Computed values

Calculations on orthorhombic OsB2 (space group Pmmn) with r2SCAN+D4 yield an a-axis lattice constant of 2.869 Å, a b of 4.672 Å and a unit-cell parameter c of 4.067 Å. Experimentally, it has a = 4.684, b = 2.871, c = 4.075 Å (on the paper's own axes).
With HSE06, we obtain for B3 Cd4 Lu1 O10 (space group Cm) an a-axis lattice constant of 7.922 Å, a b of 15.745 Å, a unit-cell parameter c of 3.463 Å and a crystallographic angle β of 100.00 deg.
With PBE+D3, we obtain for CdI2-type germanium diiodide (space group P3̄m1) an a-axis lattice constant of 4.215 Å and a unit-cell parameter c of 6.846 Å. In the lab, it shows a = 4.249 Å (CdI2 type).
With BEEF-vdW, we obtain for Co1 Ge3 La1 (space group I4mm) an a-axis lattice constant of 4.386 Å and a unit-cell parameter c of 9.958 Å. As measured, it has a = 4.35, c = 9.868 Å (diffraction).
With r2SCAN0, we obtain for wurtz-stannite Li₂CdGeS₄ an a-axis lattice constant of 7.742 Å, a b of 6.840 Å and a unit-cell parameter c of 6.376 Å. In the lab, it shows a = 7.737, b = 6.85, c = 6.369 Å (single crystal, 295 K, single-crystal X-ray diffraction, on the paper's own axes).
Calculations on La1 Ru4 Sb12 (space group Im3̄) with r2SCAN yield an a-axis lattice constant of 9.337 Å. Experiment gives La1 Ru4 Sb12 (Im-3) a = 9.277 Å (single crystal).
With BEEF-vdW, we obtain for Eu2O2(SO4) (space group C2/c) an a-axis lattice constant of 13.963 Å, a b of 4.290 Å, a unit-cell parameter c of 8.356 Å and a crystallographic angle β of 107.86 deg.
With HSEsol, we obtain for B2 TiFe an a-axis lattice constant of 3.029 Å. As measured, it has a = 2.975 Å (CsCl type).
With rev-vdW-DF2, we obtain for sphene (calcium titanium silicate) (space group C2/c) an a-axis lattice constant of 6.578 Å, a b of 8.728 Å, a unit-cell parameter c of 7.049 Å and a crystallographic angle β of 113.75 deg.
With vdW-DF3-opt2, we obtain for NbBr₅ (niobium pentabromide) (space group P1̄) an a-axis lattice constant of 6.443 Å, a b of 7.019 Å, a unit-cell parameter c of 9.557 Å, a lattice angle α of 108.88 deg, a crystallographic angle β of 90.82 deg and a γ of 116.27 deg.
With r2SCANh, we obtain for cerussite (PbCO3) (space group Pnma) an a-axis lattice constant of 6.094 Å, a b of 5.178 Å and a unit-cell parameter c of 8.512 Å. Measurements on it find a = 6.147, b = 5.183, c = 8.499 Å (diffraction, on the paper's own axes).
With MS2, we obtain for rock salt hafnium monocarbide (space group Fm3̄m) an a-axis lattice constant of 4.618 Å. As measured, it has a = 4.641 Å.
With optB88-vdW, we obtain for Sc5 Si3 (space group P6₃/mcm) an a-axis lattice constant of 7.875 Å and a unit-cell parameter c of 5.816 Å. Measurements on it find a = 7.861, c = 5.812 Å (cell quoted from ICSD entry 23932).
With vdW-DF-cx, we obtain for ThCr2Si2-type BaPd₂As₂ an a-axis lattice constant of 4.469 Å and a unit-cell parameter c of 10.343 Å. Experiment gives BaPd2As2 (I4/mmm) a = 4.489, c = 10.322 Å (ThCr2Si2-type tetragonal, single crystal, 300 K, powder X-ray diffraction).
Calculations on Cs1 O12 Se2 Ta3 (space group P3̄m1) with optB88-vdW yield an a-axis lattice constant of 5.591 Å and a unit-cell parameter c of 10.454 Å. Measurements on it find a = 5.515, c = 10.571 Å (293 K, diffraction).
Calculations on CaSnO₃ (calcium tin oxide) (space group Pnma) with vdW-DF-cx yield an a-axis lattice constant of 5.698 Å, a b of 7.899 Å and a unit-cell parameter c of 5.513 Å. As measured, it has a = 3.93 Å (perovskite, cubic or pseudocubic cell, on the paper's own axes).